orthorhombic TaNi3, -1.2% strain applied along the [001] axis | DFT (PBEsol) | largest Ni–ligand distance in the first coordination shell 2.638 Å | avg. transverse strain ε_T 0.385 %
hexagonal WMo3S8 [P-6m2], +0.5% equibiaxial strain in (0001) | PBE+D3(BJ) | unit cell dimension a 3.165 Å | lattice constant c 24.13 Å | density 5.776 g/cm3 | ⟨d_NN⟩ 2.404 Å | smallest first-neighbour distance of tungsten 2.410 Å | largest W–ligand distance in the first coordination shell 2.410 Å
monoclinic AuAg [Pm], +1.5% shear, axes [010] and [001] | DFT (PBEsol) | density of states within about 0.2 eV of the Fermi energy 0.258 states/eV per atom | strain energy 0.318 meV atom⁻¹ | shear component of the stress tensor 0.392 GPa
rhombohedral NbTiCN [R3m] | SCAN (remark: doubtful: it includes the strain energy of another functional's geometry) | formation energy per atom -1.25 eV/atom
tetragonal ScInN2 [P4/mmm] | rev-vdW-DF2 | atomic volume 12.3 Å3/atom
tetragonal Mg2CdHg2Te5 [I-4m2] | DFT-LDA | bulk modulus K 43 GPa
SrTiO3 [P4mm] | MACE-MPA-0 (machine-learned potential) | atomic volume 12.3 Å3/atom; vs observed: SrTiO3 (Pm-3m): volume = 11.91 Å³/atom (diffraction)
B2 CoAl [Pm-3m], +1% equibiaxial strain in (110) | PET-MAD-S 1.6 (machine-learned potential) | lowest ω_opt(Γ) (< 0 if imaginary) 335.1 cm^-1
bromellite (BeO), -0.8% strain applied along the [0001] axis | PBEsol+D3(BJ) | strain energy 0.682 meV atom⁻¹ | uniaxial tensile stress (negative in compression) -3.795 GPa
rock-salt ZrN | PW91 | bulk modulus K 252 GPa; vs observed: bulk modulus = 216 GPa (single crystal, from measured single-crystal elastic constants)
cubic Cs2NaFeF6 [Fm-3m] | DFT (PBEsol) | atomic volume 16.4 Å3/atom; vs observed: volume = 16.68 Å³/atom (diffraction)
In2AlAs2Sb [P3m1], at 3 GPa | B3LYP | calculated band-gap energy 0.62 eV
10H-ZnS [P63mc] | r2SCAN+D3(BJ)-ATM | effective mass of electrons 0.20 m_0; vs observed: ZnS (phase not stated): electron mass = 0.28 m_e (at Γ)
orthorhombic In4PAs2Sb [Amm2] | HSE03 (remark: doubtful: it includes the strain energy of another functional's geometry) | energy difference ΔE with respect to the Pmm2 ordered configuration 9.315 meV atom⁻¹
monoclinic Ga4SnO8 [C2/m] | GFN1-xTB (tight binding) | lowest ω_opt(Γ) (< 0 if imaginary) 75.96 cm^-1
rutile (TiO2) | DFT (PBE) | single-crystal elastic constant C33 471.4 GPa | single-crystal elastic constant C44 114.8 GPa | Poisson's ratio (Voigt–Reuss–Hill average) 0.276; vs observed: C33 = 469.9 GPa (rutile, single crystal), C44 = 124.43 GPa (rutile, single crystal, 298 K), Poisson's ratio = 0.28 (296 K, purity 99.6%, sample density 4.01 g/cm3)
trigonal Ge7Si [P3m1], +1% equibiaxial strain in (0001) | GFN1-xTB (tight binding) (remark: without LO-TO splitting) | ω_max(Γ) 306 cm^-1
Ga2AlN3 [Immm], -1% uniaxial strain along [001] | DFT (PBEsol) | hole effective mass (harmonic mean over directions) 0.575 m_0 | strain energy 1.405 meV atom⁻¹ | uniaxial tensile stress (negative in compression) -4.489 GPa
trigonal Ga3NPAs [P3m1] | DFT (PBEsol) | atomic volume 17.9 Å3/atom
hexagonal BN, +1.5% equibiaxial strain in (0001) | r2SCAN+rVV10 (remark: without LO-TO splitting) | ω_max(Γ) 1286 cm^-1; vs observed: unstrained BN (hexagonal, AA' stacking, P63/mmc): highest zone-centre phonon = 1367 cm⁻¹ (infrared spectroscopy)
PtCoSi [F-43m] | PET-OMat-S (machine-learned potential) | bulk modulus K 193 GPa
trigonal CdGeN2 [P3m1] | DFT (PBE) | single-crystal elastic constant C13 74.40 GPa | single-crystal elastic constant C33 267.5 GPa | single-crystal elastic constant C44 38.08 GPa
trigonal Sn3Pb3Si2 [P3m1], [1-100] axis strained by +2%, remaining dimensions unchanged | HSE06 hybrid DFT (remark: doubtful: it includes the strain energy of another functional's geometry) | strain energy 2.454 meV atom⁻¹
tetragonal SrF2 [P4_2/mnm] | HSE06@PBE | calculated minimum direct energy gap 8.383 eV